{"compound": "TiGeO4", "space_group": "I-4m2", "method": "r2SCAN+rVV10", "calculated E_gap [eV]": 2.83}
{"compound": "KGeTe₂", "space_group": "P4̄2₁c", "method": "DFT (PBEsol)", "calculated E_gap [eV]": 0.66}
{"compound": "KInGe4Se6S4", "space_group": "I-4", "method": "hybrid DFT (HSE06)", "calculated E_gap [eV]": 2.80}
{"compound": "TmLuCl₆", "space_group": "R3̄", "method": "hybrid DFT (HSE06)", "remark": "4f levels left out", "calculated E_gap [eV]": 6.21}
{"compound": "Sc₂Te₃", "space_group": "R3̄c", "method": "r2SCAN+rVV10", "calculated E_gap [eV]": 0.60}
{"compound": "spinel ZnCr2S4", "space_group": "Fd-3m", "method": "hybrid DFT (HSE06)", "calculated E_gap [eV]": 1.68}
{"compound": "FeSbO₄", "space_group": "P2/c", "method": "hybrid DFT (HSE06)", "calculated E_gap [eV]": 3.78}
{"compound": "PtMoO₄", "space_group": "I4̄", "method": "r2SCANh", "calculated E_gap [eV]": 2.52}
{"compound": "Cu₃Sc₂AlO₆", "space_group": "P3̄m1", "method": "hybrid DFT (HSE06)", "calculated E_gap [eV]": 3.43}
{"compound": "Ba₂ZnTeF₄", "space_group": "Pm", "method": "DFT (r2SCAN)", "calculated E_gap [eV]": 3.28}
{"compound": "BaS₂", "space_group": "P6₃/mmc", "method": "HSE06+D3", "calculated E_gap [eV]": 3.11, "expt.": "BaS2 (C2/c): band gap = 2.7 eV (film, 295 K, optical transmission)"}
{"compound": "Cu₆Cd₆Al₆GeS₁₇", "space_group": "Cm", "method": "r2SCANh", "calculated E_gap [eV]": 0.89}
{"compound": "BiCu16Zn7AlGe7S32", "space_group": "P-42m", "method": "B3LYP", "calculated E_gap [eV]": 1.30}
{"compound": "Rb2LaSb4O12F", "space_group": "C2/m", "method": "hybrid DFT (HSE06)", "calculated E_gap [eV]": 4.18}
{"compound": "LiZn₂O₂(OH)", "space_group": "Cmc2₁", "method": "r2SCAN+D4", "calculated E_gap [eV]": 2.18}
{"compound": "SrPdO₃", "space_group": "Pbca", "method": "hybrid DFT (HSE06)", "calculated E_gap [eV]": 3.26}
{"compound": "ReZn5Al", "space_group": "Immm", "method": "DFT (r2SCAN)", "calculated E_gap [eV]": 0.00}
{"compound": "Al(NH₃)PO₄", "space_group": "P3", "method": "hybrid DFT (HSE06)", "calculated E_gap [eV]": 7.03}
{"compound": "AlTe", "space_group": "P63/mmc", "method": "DD-RSH-CAM with spin-orbit coupling", "calculated E_gap [eV]": 1.63}
{"compound": "Ba₂Sb₂O₅", "space_group": "Pnma", "method": "hybrid DFT (HSE06)", "calculated E_gap [eV]": 3.37}
{"compound": "Li₃Nb₁₆O₃₂", "space_group": "P1̄", "method": "DFT (r2SCAN)", "calculated E_gap [eV]": 0.00}
{"compound": "Sr₇Ag₂₄BeF₄₈", "space_group": "P1", "method": "DFT (r2SCAN)", "calculated E_gap [eV]": 0.16}
{"compound": "Ti₆Re₂Os₃Hg₅", "space_group": "Pmmm", "method": "r2SCAN+rVV10", "calculated E_gap [eV]": 0.00}
{"compound": "Ba₃SbBO₃", "space_group": "P6₃/mmc", "method": "hybrid DFT (HSE06)", "calculated E_gap [eV]": 2.38}